KRhTe₂ in P-3m1, #164
functional: GGA-PBEsol
lowest optical phonon at the zone centre (negative if imaginary): 89.44 cm⁻¹

Hf₄PtPd in P4/mmm, #123, under uniaxial strain of -1.2% in the [001] direction
functional: TM
volume: 18.8 Å³ per atom

Cd₃HgSn₄Se₄ in P3m1, #156
functional: r²SCAN
bulk modulus: 12 GPa

layered perovskite Rb₂MgF₄, under uniaxial strain of +3% in the [100] direction
functional: LDA
remark: without LO-TO splitting
top optical phonon: 507 cm⁻¹

MgTa₂O₆ (magnesium tantalate) in Amm2, #38
functional: MACE-MPA-0 (machine-learned potential)
volume: 17.7 Å³ per atom
experimental value: MgTa2O6 (P42/mnm): volume 11.38 Å³/atom (diffraction)

GaSnO₂ in R-3m, #166
functional: GGA-PBEsol
bulk modulus: 139 GPa

Hg₂Zn₂SSe₃ in R3m, #160
functional: MACE-MPA-0 (machine-learned potential)
lowest optical phonon at the zone centre (negative if imaginary): 18.08 cm⁻¹

NO₂ (nitrogen dioxide) in P-1, #2, at 8 gigapascals
functional: rVV10
volume: 10.0 Å³ per atom
experimental value: NO2 (P21/c) at ambient pressure: volume 13.54 Å³/atom (228 K, diffraction)

KCuS in Cmcm, #63
functional: r²SCAN+D4
volume: 21.2 Å³ per atom

GaAl₃N₃Sb in P3m1, #156
functional: r²SCAN+rVV10
lattice constant a: 3.098 Å
lattice constant c: 13.91 Å
density: 4.518 g/cm³
mean distance to the nearest neighbour: 2.007 Å

Mg₄InGaNb₂N₈ in Pm, #6
functional: r²SCAN
volume: 13.2 Å³ per atom

Mg₂B in P-3m1, #164
functional: r²SCAN
lowest optical phonon at the zone centre (negative if imaginary): 78.82 cm⁻¹